ordered In0.25Ga0.75S (space group Pnma), temperature: 300 by r²SCAN+rVV10 → phonon thermal conductivity κ_ph in the direction where it is highest, from the Boltzmann equation with r2SCAN at 300 K 15.43 W/m-K, directionally averaged lattice thermal conductivity κ_l at 300 K for a monoisotopic composition (Peierls–Boltzmann equation, r2SCAN) 7.56 W/m-K, relative weight of four-phonon processes in the scattering of heat-conducting phonons at 300 K (r2SCAN Boltzmann transport) 7.0 %, Λ_50 at 300 K (phonon BTE, r2SCAN) 72.4 nm, lattice thermal conductivity κ_a at 300 K from r2SCAN BTE calculations 3.61 W/m-K, b-axis κ_l at T = 300 K obtained by solving the BTE with the r²SCAN functional 15.43 W/m-K
alpha-AgGaO2 by TASK → computed direct–fundamental bandgap difference (TASK) 1.24 eV
CrZrSbO6 (space group P-31c) by r²SCAN+U → volume 11.4 A^3/atom
Na3NdCl6 (space group R3) by DD-r²SCANH (remark: 4f levels left out) → computed band gap 8.59 eV
monoclinic MoO2 (space group P21/c), (10-2) surface by r2SCAN → work function φ 4.83 eV [measured: MoO2 (monoclinic distorted rutile, P21/c): work function = 5.15 eV (VLEED)]
Na2Tl12TiNb6O24 (space group C2/m) by HSE06 → volume 21.7 A^3/atom
RhSiTe (space group Pbca) by HSEsol → volume 18.3 A^3/atom
ScOs4B4 (space group I41/acd) by PBEsol → computed band gap 0.00 eV